DFT results

Crystal, Space group, Case, Method, Result, observed
CuAu-ordered InGaP2, P-4m2, -, DFT (PBEsol), a-axis length 3.987 Å; lattice parameter c 5.684 Å; ρ_calc 4.531 g/cm3; average nearest-neighbor distance ⟨dNN⟩ 2.415 Å, -
half-Heusler TiPtGe, -, -, DFT (PBEsol), a-axis length 5.918 Å; ρ_calc 10.11 g/cm3; average nearest-neighbor distance ⟨dNN⟩ 2.563 Å; shortest Ge nearest-neighbour distance 2.563 Å; longest Ge–X distance (X = first-shell neighbor) 2.563 Å, "a = 5.935 Å (powder, diffraction)"
zinc-blende ZnSe, F-43m, -1% biaxial strain in the (111) plane, DFT (PBEsol), a-axis length 5.606 Å; ρ_calc 5.444 g/cm3; average nearest-neighbor distance ⟨dNN⟩ 2.425 Å; shortest Se nearest-neighbour distance 2.425 Å; longest Se–X distance (X = first-shell neighbor) 2.434 Å; out-of-plane strain normal to (111) 0.671 %, "unstrained ZnSe (cF8, F-43m): a = 5.66 Å; unstrained ZnSe (zincblende, F-43m): density = 5.27 g/cm³"
tetragonal AlBN2, P-4m2, "(110) biaxial strain, ε = +2%", DFT (PBEsol), a-axis length 2.797 Å; lattice parameter c 4.211 Å; ρ_calc 3.319 g/cm3; average nearest-neighbor distance ⟨dNN⟩ 1.704 Å; shortest Al nearest-neighbour distance 1.859 Å; longest Al–X distance (X = first-shell neighbor) 1.859 Å, -
trigonal GaAlP2, P3m1, "(0001) biaxial strain, ε = +2%", DFT (PBEsol), a-axis length 3.924 Å; lattice parameter c 6.278 Å; ρ_calc 3.147 g/cm3; average nearest-neighbor distance ⟨dNN⟩ 2.376 Å; shortest Al nearest-neighbour distance 2.380 Å; longest Al–X distance (X = first-shell neighbor) 2.388 Å, -
rock salt cadmium oxide, -, -, DFT (PBEsol), a-axis length 4.690 Å; ρ_calc 8.267 g/cm3; average nearest-neighbor distance ⟨dNN⟩ 2.345 Å; shortest Cd nearest-neighbour distance 2.345 Å; longest Cd–X distance (X = first-shell neighbor) 2.345 Å, "a = 4.689 Å (cubic, 300 K), density = 8.15 g/cm³ (293 K, crystalline)"
1T-palladium ditelluride, -, under 1 GPa, DFT (PBEsol), a-axis length 4.026 Å; lattice parameter c 5.035 Å; ρ_calc 8.497 g/cm3; average nearest-neighbor distance ⟨dNN⟩ 2.691 Å; shortest Pd nearest-neighbour distance 2.691 Å; longest Pd–X distance (X = first-shell neighbor) 2.691 Å, "PdTe2 (Cd(OH)2 (C6) type, P-3m1) at ambient pressure: density = 8.3 g/cm³ (single crystal, X-ray density); PdTe2 (CdI2 type (C6), P-3m1) at ambient pressure: a = 4.03, c = 5.12 Å"
tetragonal ScCu2, I4/mmm, -, DFT (PBEsol), a-axis length 3.251 Å; lattice parameter c 8.243 Å; ρ_calc 6.560 g/cm3; average nearest-neighbor distance ⟨dNN⟩ 2.641 Å, -